First-principles data

TiIrGe [P-6m2], +1.5% uniaxial strain along [0001]; PBEsol; V/N 14.9 Å^3/atom
Ti4Si3Ge [C2/m]; PET-MAD-S 1.6 (machine-learned potential); V/N 14.9 Å^3/atom
BaAl2PbO6 [R-3]; r²SCAN+rVV10; V/N 14.7 Å^3/atom
SrNiGe3 [I4mm]; PBEsol; V/N 18.6 Å^3/atom
MgTe [R3m], (0001) in-plane biaxial strain of +1%; PET-OMat-S (machine-learned potential); V/N 34.9 Å^3/atom [measured: unstrained MgTe (P63mc): volume 33.00 Å³/atom (diffraction)]
Ba2La4SO7 [R3m]; PBEsol; V/N 21.0 Å^3/atom
half-Heusler TiPtGe [F-43m]; AM05; V/N 17.3 Å^3/atom
MgHg2Te3 [P3m1]; PBEsol; V/N 34.1 Å^3/atom
Hf2RuCu [Fm-3m], +1.6% uniaxial strain along [110]; PBEsol; V/N 16.6 Å^3/atom
LaPtZn [P-6m2]; PBEsol; V/N 21.6 Å^3/atom
Ga2AlSb3 [I-4m2], +1.2% [100] uniaxial strain; OFR2; V/N 28.7 Å^3/atom
SnGeSe4 [C2]; WC; V/N 29.3 Å^3/atom